First-principles data

Formula	Space group	System	Theory	Computed band gap [eV]	measured
NaSnCl3	Cmc21	on the lattice of NaSnBr3	MGGAC	3.08	-
Cu2CdGeSe3Te	Cm, monoclinic	[010] axis strained uniaxially by -1%	r2SCANh	0.67	-
F	P6_3/m, hexagonal	at a pressure of 1 GPa	rVV10	2.74	-
Ti6PtTe2	P-62m, hexagonal	-	PBEsol+SOC	0.00	-
AgAlSnS4	I-4	-	r2SCAN meta-GGA	2.04	-
NiAg5	Cmmm, orthorhombic	+0.75% (001) biaxial strain	LDA (VWN)	0.00	-
InGaN2	P-4m2	-1% biaxial strain in the (100) plane	SCAN0	2.26	In0.5Ga0.5N (alloy, wurtzite, P63mc): band gap 1.75 eV (film, 295 K, optical absorption)
CdZnS2	P-4m2, tetragonal	at a pressure of 0.5 GPa	WC	1.29	-
MgTe	F-43m	+1% uniaxial strain along [110]	DSH	3.67	unstrained MgTe (zincblende, F-43m): band gap 3.4 eV (direct, low temperature)
GaAs	P4_2/mnm, tetragonal	-	GGA-PBEsol	0.48	GaAs (phase not stated): band gap 1.4 eV (n+ layer, rounded value)
Sr4HfPbO8	P2/m, monoclinic	+2.25% [001]/[010] shear strain	DFT-LDA	1.90	-
ZrWIr6	P-6m2	-	DFT-LDA	0.00	-